DFT results

Task: estimate the revPBE+D3(BJ) result for Al substituting for Ge in SnGeS4 (I41/a) (1 in 10).
Answer: calculated widest gap near the Fermi level 1.057 eV and calculated gap between filled and empty levels 0.000 eV

Q: What does PBE give for the (100) face of zinc(II) sulfate (ZnSO₄) (I4̄) (d_slab = 10.0 Å)?
A: The calculated band gap is 4.3 eV.

Task: estimate the PBEsol result for the (001) face of MoPt2-type VPt₂ (Immm) (d_slab = 4.2 Å).
Answer: density of states within about 0.2 eV of the Fermi level 1.876 states/eV per atom

Q: What does PBE give for CoAu₃ (Pm3̄m) (remark: not the ground state)?
A: The largest spin moment on one atom is 1.755 μB.

Q: What does MACE-MPA-0 (machine-learned potential) give for a neutral vacant Sb site in a sheet of SnBiSbS₄ (relative to the pure elements, supercell of 28 atoms)?
A: The defect formation energy is 1.0 eV.

Q: What does rev-vdW-DF2 give for a two-dimensional (2D) nanosheet of alpha-germanium(II) selenide (Pnma) (number of layers: 2)?
A: The electron affinity is 3.7 eV.
In experiments on GeSe (Pnma), the electron affinity is 4.27 eV (ionisation energy less the band gap).

Q: What does PET-OMat-S (machine-learned potential) give for In substituting for Ag in La2AgCuSi2 (P-6m2) (1 in 4)?
A: The substitution energy is -0.1 eV.

Q: What does LDA give for MgO (Fm-3m)?
A: The volume is 9 Å³/atom.
Experimentally, it has a volume of 9.35 Å³/atom (300 K, diffraction).